With PBE, we obtain for ScNbFe$_4$ in P$\bar{6}$m2 (under an applied pressure of 2.5 GPa) a lattice parameter along the a axis of 4.849 Å, a c lattice constant of 7.886 Å, a mass density of 7.472 g/cm³, an avg. NN distance r$_{NN}$ of 2.543 Å, a shortest Fe nearest-neighbour distance of 2.391 Å and a longest center-to-vertex distance in the Fe coordination polyhedron of 2.457 Å. With PET-OMat-S (machine-learned potential), we obtain for TaNbCrC$_3$ in Imm2 an incompressibility of 268 GPa. Calculations on WCo$_3$PtNi$_3$ in P$\bar{4}$m2 (+2% uniaxial deformation along [110], cell otherwise fixed) with r2SCAN yield a magnetic moment per atom of 0.61 Bohr magnetons per atom. Calculations on h-ScN with PBEsol (remark: doubtful) yield a mean clamped-ion dielectric constant of 8.354 and a directionally averaged long-wavelength refractive index of 2.890. Experiment gives ScN (Fm-3m) an electronic permittivity of 8.3 (film, spectroscopic ellipsometry) and a refractive index of 2.46. Calculations on NaZn$_2$BO$_3$F$_2$ in C2 (under an applied pressure of 5 GPa) with PBEsol yield a ΔH relative to R32 of -65.66 meV/atom. With PET-OMAD-S (machine-learned potential), we obtain for Mg$_2$GaVP$_4$ in I$\bar{4}$ ((100) in-plane biaxial strain of -1%) an energy relative to the unstrained structure of 0.877 meV/atom and a mean biaxial stress (tension positive) of -0.640 GPa. With MACE-MPA-0 (machine-learned potential), we obtain for AuPd3Sn4 in C2/m (remark: without LO-TO splitting) a highest phonon wavenumber at q = 0 (without LO–TO splitting) of 184 1/cm. Calculations on MgCd2ZnO4 in Amm2 (-3.6% biaxial strain in the (001) plane) with MACE-MPA-0 (machine-learned potential) yield an energy relative to the unstrained structure of 9.488 meV/atom and a mean biaxial stress (tension positive) of -3.003 GPa. With LDA, we obtain for CsSb in P6$_3$/mmc a DOS within ~0.2 eV of E$_F$ of 4.110 states/eV per atom, a mean Fermi velocity ⟨v$_F$⟩ of 1.002 10⁵ m/s and a relative total energy (P212121 phase taken as zero) of 1104 meV/atom. With SevenNet-l3i5 (machine-learned potential), we obtain for Heusler Ni$_2$VSn a V/N of 13.8 A^3/atom. In the lab, it shows a volume of 13.74 Å³/atom (diffraction). With PBE+D3(BJ), we obtain for monoclinic ReMo2WS8 in Cm a formation energy of -0.84 eV per atom. Calculations on CoAgAl$_2$ in P4/mmm ([001] axis strained uniaxially by -1%) with r2SCAN yield a DOS within ~0.2 eV of E$_F$ of 0.232 states/eV per atom, a mean Fermi velocity ⟨v$_F$⟩ of 8.588 10⁵ m/s, a spin polarisation near the Fermi level of 14.93 % and a maximum atom-resolved spin moment of 0.799 μ_B.